SnNaOF3 (No. 62) | HSE06 | calculated band gap 4.95 eV
CrAlCaO4 (No. 62) | HSE06 | calculated band gap 4.98 eV
TaSbO4 (No. 9) | G0W0 with spin-orbit coupling | calculated band gap 4.19 eV [expt.: TaSbO4 (phase not stated): band gap 3.7 eV (powder)]
Bi4HfBa4 (No. 218) | HSE06 | calculated band gap 1.43 eV
FeY3O6 (No. 36) | r2SCANh | calculated band gap 3.87 eV
dicalcium aluminosilicate (Ca2Al2SiO7) (No. 19) | r²SCAN | calculated band gap 5.05 eV [expt.: Ca2Al2SiO7 (tetragonal, P-421m): optical gap 5.74 eV (powder, host absorption edge, undoped, diffuse reflectance)]
Dion–Jacobson Nb3Ba2CsO10 | an optimally tuned hybrid with spin-orbit coupling | calculated band gap 3.22 eV [expt.: optical gap 3.25 eV (with about 10% of Ba₃Nb₅O₁₅ in the sample, at an unstated temperature, by diffuse reflectance, on a powder)]
Sc4Y7SbN12 (No. 156) | r2SCANh | calculated band gap 0.48 eV
NdCsTeSe (No. 160) | r²SCAN (remark: 4f levels left out) | calculated band gap 1.70 eV
GaAgTeSe (No. 24) | HSE06 with spin-orbit coupling | calculated band gap 1.13 eV
ordered CdSe0.2S0.8 (No. 87), start: r²SCAN | GW (G0W0@r2SCAN) | calculated band gap 1.05 eV
Ba32OTe31 (No. 160) | HSE06 | calculated band gap 2.35 eV